In experiments on Ba2IrO4 (I4/mmm), the band gap is 0.11 eV (film, 295 K, optical absorption edge). When a sulfur-for-oxygen substitution (SO) in Ba2IrO4 (space group P4/mmm) (1 out of 16) is calculated with HSE06 hybrid DFT (remark: not the ground state), the theoretical widest gap near the Fermi level is 1.533 eV, the theoretical gap between filled and empty levels is 1.533 eV, the net spin moment of the cell is 12 μB and the largest spin moment on one atom is 1.413 μB.
We ran HSE06 hybrid DFT on Zn substituting for Ga in a sheet of GaBNP (1 in 8) and found that its theoretical widest gap near the Fermi level is 1.898 eV, its theoretical gap between filled and empty levels is 0.000 eV and its largest spin moment on one atom is 0.226 μB.
We ran r2SCAN meta-GGA on Fe substituting for Co in BaCo2F6 (space group P-31m) (1 in 6) (remark: doubtful) and found that its theoretical widest gap near the Fermi level is 1.815 eV.
When a tellurium-for-iodine substitution (TeI) (site 3 of 3) in Ba4I5P (space group P-1) (1 out of 15) is calculated with revPBE0 (remark: doubtful), the theoretical widest gap near the Fermi level is 1.887 eV.
When GeO8Si2Sn (space group P-4) is calculated with TASK, the theoretical widest gap near the Fermi level is 5.735 eV and the theoretical gap between filled and empty levels is 5.735 eV.
When BaCN2 (space group R-3c) is calculated with r²SCAN+SOC, the theoretical widest gap near the Fermi level is 2.566 eV and the theoretical gap between filled and empty levels is 2.566 eV.
When an iron-for-germanium substitution (FeGe) in spinel GeNi2O4 (1 out of 4) is calculated with HSE06 hybrid DFT, the theoretical widest gap near the Fermi level is 2.343 eV, the theoretical gap between filled and empty levels is 0.000 eV, the net spin moment of the cell is 20 μB and the largest spin moment on one atom is 4.097 μB.
When a chlorine-for-oxygen substitution (Cl_O) (4-fold site) in CuMgO4V (space group Cmcm) (1 out of 16) is calculated with HISS, the theoretical widest gap near the Fermi level is 3.353 eV, the theoretical gap between filled and empty levels is 3.353 eV, the net spin moment of the cell is 1 μB and the largest spin moment on one atom is 0.771 μB.
When neutral aluminum on the indium site (AlIn) in Al3InP2Sb2 (space group Cmm2) (periodic cell with 32 atoms) is calculated with mBEEF, the theoretical widest gap near the Fermi level is 0.983 eV and the theoretical gap between filled and empty levels is 0.983 eV.
When a bismuth-for-platinum substitution (BiPt) (site 3 of 4) in Pt4S7Se3Sn (space group P3m1) (1 out of 12) is calculated with HSE06+D3(BJ), the theoretical widest gap near the Fermi level is 0.327 eV and the theoretical gap between filled and empty levels is 0.000 eV.
We ran DFT-LDA on B12CaSn (space group Fm-3m) and found that its theoretical widest gap near the Fermi level is 0.323 eV and its theoretical gap between filled and empty levels is 0.323 eV.
We ran DFT-LDA on Sc substituting for Zn in ZnAl2O4 spinel (space group Fd-3m) (1 in 8) and found that its theoretical widest gap near the Fermi level is 4.010 eV and its theoretical gap between filled and empty levels is 0.000 eV.